Simulation summary

Crystal & Symmetry & Functional & Remark & Result & experiment \\
\hline
ordered RbCuS$_{0.5}$Se$_{0.5}$ & Amm2 & AFQMC & - & E$_{coh}$ 3.256 eV per atom & - \\
ordered Cd$_{0.25}$Hg$_{0.75}$Te & I-42m & Stillinger-Weber (force field) & - & atomic volume 33.8 Å3/atom & - \\
Ti$_3$B$_4$ & Immm & AM05 & - & atomic volume 9.5 Å3/atom & - \\
aluminum arsenide (AlAs) & - & r2SCAN & without LO-TO splitting & highest-frequency Γ mode without LO–TO splitting 359 cm-1 & highest zone-centre phonon = 363 cm⁻¹ (zinc blende, Raman) \\
ScHf$_2$N$_3$ & Immm & PBEsol & - & N(E) within ~0.2 eV of E$_F$ 0.249 states/eV per atom; isotropic shear modulus μ (Hill approximation) 184.9 GPa; Young's modulus (Voigt–Reuss–Hill average) 448.8 GPa; Drude plasma energy ħω_p averaged over directions 7.468 eV; ⟨ρλ⟩ (orientational average) 8.946 10⁻¹⁶ Ω m²; Poisson's ratio from the Hill-averaged bulk and shear moduli 0.214 & - \\
LaNi$_2$SbC & Cmcm & vdW-DF2 & - & N(E) within ~0.2 eV of E$_F$ 0.882 states/eV per atom & - \\
ordered YAl$_{0.5}$In$_{0.5}$Br$_4$ & P-1 & DSH & - & computed minimum direct energy gap 3.267 eV & - \\
ZrRh$_3$B & Pm-3m & PBEsol+DMFT & - & largest screened d-shell local moment in the paramagnetic phase 0.000 Bohr magnetons; largest equal-time local magnetic moment of any d shell 1.213 Bohr magnetons & - \\